DFT results

cubic ETO
functional: r²SCAN+D3
spin moment of Eu: 6.68 μB

orthorhombic Pb₂(VO)₃(SeO₃)₅ [Pnma]
functional: DFT (r2SCAN)
remark: in its own antiferromagnetic order
net magnetic moment: 0.00 μB per atom

monoclinic KSi₂P₃ [C2/c]
functional: DFT (PBE)
volume: 23.1 Å³ per atom
observed: volume = 22.44 Å³/atom (296 K, diffraction)

cubic Laves phase LuIr₂
functional: MACE-MPA-0 (a learned potential that was trained on PBE), at its own relaxed structure and not DFT's
formation energy: -0.84 eV per atom

A15 trichromium silicide
functional: HSE06+D3
bulk modulus: 110 GPa

alpha-ZrCr₂
functional: PBE+D3
bulk modulus: 191 GPa
observed: bulk modulus = 162 GPa (C15)

Co2SiO4 [Pnma]
functional: r²SCAN+U
lattice constant a: 10.268 Å
lattice constant b: 6.014 Å
lattice constant c: 4.798 Å
observed: a = 10.286, b = 5.987, c = 4.779 Å (2 K, diffraction, on the paper's own axes)

Na2Ta4O11 [R-3c]
functional: HSE06+D3
formation energy: -2.83 eV per atom

hexagonal ferric selenite [P6₃/m]
functional: PBE+U
lattice constant a: 8.160 Å
lattice constant c: 7.500 Å
observed: a = 7.872, c = 7.326 Å (single crystal, single-crystal X-ray diffraction)

ilmenite (iron(II) titanate)
functional: HSE06+D3
remark: D3 may have made this false
calculated least direct gap: 2.33 eV

trigonal lead germanate [P3]
functional: r²SCAN+D4
lattice constant a: 10.226 Å
lattice constant c: 10.709 Å
observed: a = 10.19, c = 10.624 Å (ferroelectric, trigonal P3)

Co2B [I4/mcm]
functional: r²SCAN+D3
spin moment of Co: 1.41 μB
observed: ordered moment = 0.76 μB (tetragonal I4/mcm, for Co, magnetization)

Sr-åkermanite (Sr2MgSi2O7) [P-421m]
functional: DFT (r2SCAN)
volume: 13.8 Å³ per atom
observed: volume = 13.81 Å³/atom (293 K, diffraction)

orthorhombic BiMg₂VO₆ [Pnma]
functional: HSE06+D3
volume: 12.8 Å³ per atom

RbClO3 [R3m]
functional: optB86b-vdW
lattice constant a: 6.047 Å
lattice constant c: 8.079 Å
observed: a = 6.092, c = 8.173 Å (diffraction)

trirutile zinc antimonate
functional: DFT (r2SCAN)
lattice constant a: 4.676 Å
lattice constant c: 9.283 Å
observed: a = 4.66, c = 9.24 Å (tetragonal)